Simulation summary

## ordered WS0.5Te1.5 in P-3m1
GGA-PBEsol results
remark: doubtful: it includes the strain energy of another functional's geometry
energy of formation: -0.2 eV/atom

## purple gold (AuAl2), P = 20 GPa
GGA-PBEsol results
volume: 16 Å³/atom
observed: AuAl2 (Fm-3m) at ambient pressure: volume = 18.00 Å³/atom (diffraction)

## RbCSeF3 in P21/c
PBE+D3(BJ) results
mean electron mass: 0.48 m_e

## beta-quartz silica
PBE0 results
calculated smallest direct gap: 8.368 eV
observed: SiO2 (P42/mnm): optical gap = 8.75 eV (single crystal, 290 K, optical absorption threshold)